First-principles data

r²SCAN+rVV10 gives CuAu-ordered copper aluminium diselenide a bulk modulus B of 76 GPa. Experimentally, CuAlSe2 (chalcopyrite, I-42d) has a bulk modulus of 84 GPa.
ensemble Monte Carlo (on r²SCAN's valleys corrected by HSE06) gives chalcopyrite GaInP2 [#122] an average electron velocity over the first 50 nm at 100 kV/cm of 2.94 10⁷ cm/s and a drift velocity of electrons in an electric field of 100 kV/cm of 0.98 10⁷ cm/s.
r²SCAN, from the optical spectrum predicts that MgN8ScTi6 [#225] has a free-carrier plasma frequency ωp of 5.78 eV.
perturbation theory (r²SCAN) predicts that AgAsCuP3 [#14] has an electronic dielectric constant supplied to AMSET of 15.5.
perturbation theory (r²SCAN) gives Cu2TaTe4Tl [#5] (temperature: 600, bands: hse06, carriers: holes, doping: 19) an electronic dielectric constant supplied to AMSET of 8.9.
r2SCAN meta-GGA predicts that MnPd2Sc [#123] has a bulk modulus B of 127 GPa.
r²SCAN+rVV10 gives KAuS [I4/mmm] an average volume per atom of 30.7 Å³ per atom. As measured, KAuS (Cmcm) has a volume of 26.89 Å³/atom (diffraction).
r2SCAN meta-GGA predicts that Cu2LiPd2 [#166] has an electrical resistivity at 300 K of 4.5 μΩ-cm.
r²SCAN+U gives Ag3CuO4 [#15] an average volume per atom of 12.5 Å³ per atom.
DD-r²SCANH with spin-orbit coupling gives GeSi [#186] a DD-r²SCANH Eg(min. direct) − Eg(fundamental) of 0.24 eV.
r²SCAN+rVV10 predicts that In2Se3Zr [#11] has an average volume per atom of 27.1 Å³ per atom.
r²SCAN, quasi-harmonic to first order predicts that BBeGaO4 [#82] has an average linear CTE at 300 K (r2SCAN) of 3.3 10⁻⁶/K, an average linear thermal expansion coefficient from 300 to 1000 K calculated with r2SCAN of 5.6 10⁻⁶/K, an average Grüneisen parameter at 300 K (r2SCAN) of 0.65 and a (∂P/∂T)_V at 300 K (r2SCAN) of 1.73 MPa/K.
r2SCAN meta-GGA predicts that a (010)-oriented surface of CdCu2S4Si [#31] has a surface energy of 0.24 J/m2.
r²SCAN+rVV10 gives Bi6LiNaPbSn [#160] a bulk modulus B of 32 GPa.
HSE06 hybrid DFT predicts that Na6Ni3Si34 [#166] (temperature: 300) (remark: without scattering by electrons; metallic, and in good metals electrons carry most of the heat; the lattice part leaves out scattering by electrons, so may be too high) has a lattice thermal conductivity (LTC) along the highest-LTC direction, HSE06-BTE, 300 K of 6.04 W/m-K, a Tr(κL)/3 of the isotope-pure crystal at 300 K from the phonon Boltzmann equation with HSE06 of 6.05 W/m-K, a lattice thermal conductivity along the a axis at 300 K from the Boltzmann transport equation with HSE06 of 6.04 W/m-K, a κ_lat along the b axis at 300 K from the phonon Boltzmann equation in HSE06 of 6.04 W/m-K and a HSE06 lattice thermal conductivity κ_lat in the c direction at 300 K from the phonon Boltzmann equation of 5.89 W/m-K.
r²SCAN, from the optical spectrum gives Sc4SbSeBr4 [P-3m1] a free-carrier plasma frequency ωp of 2.78 eV.
Boltzmann equation in r²SCAN predicts that Ba3O10Ru2 [#2] has an off-diagonal share of κ_lat at 300 K with the r2SCAN meta-GGA of 17 % and a mean relative phonon linewidth at 300 K (r2SCAN) of 3.3 %.
r²SCAN+rVV10 predicts that xenon dihydride (H2Xe) [#139] has a density of 2.39 g cm⁻³, an energy relative to the most stable decomposition products of 23 meV per atom and a crystal binding energy relative to isolated atoms of 1.59 eV atom⁻¹.
r²SCAN's bands fitted to HSE06's (with spin-orbit coupling) gives LaPb4Se6Tl [#141] (temperature: 600, bands: hse06, carriers: holes, doping: 19) a band gap used in the calculation (HSE06 with spin-orbit coupling) of 0.28 eV.
r2SCAN meta-GGA gives Ca2IrLaSr [#123] a heat of formation of -0.33 eV atom⁻¹.
r2SCAN meta-GGA gives Zr2TaBeB5 [P3m1] an electrical resistivity due to phonon scattering at 300 K in the direction of highest conductivity, calculated with r²SCAN of 7.68 μΩ-cm, a resistivity anisotropy ρ_max/ρ_min (r2SCAN) of 1.48, a phonon-limited resistivity at 77 K from the Ziman formula (r2SCAN) of 0.56 μΩ-cm, a temperature coefficient of the phonon-limited resistivity at 300 K in r2SCAN of 0.507 % per K, an electron transport lifetime τtr at 300 K (Drude model, r2SCAN) of 43.9 fs and a Drude plasma frequency calculated with r2SCAN of 3.60 eV.
r²SCAN+rVV10 gives Cs3F16O2P3 [#2] a rigidity modulus of 10 GPa and an E of 26 GPa.
r²SCAN+rVV10 predicts that BeGe2Y [#63] has a bulk modulus B of 87 GPa.
r²SCAN+rVV10 predicts that F12H2Na2O2P2 [#2] has a bulk modulus B of 19 GPa.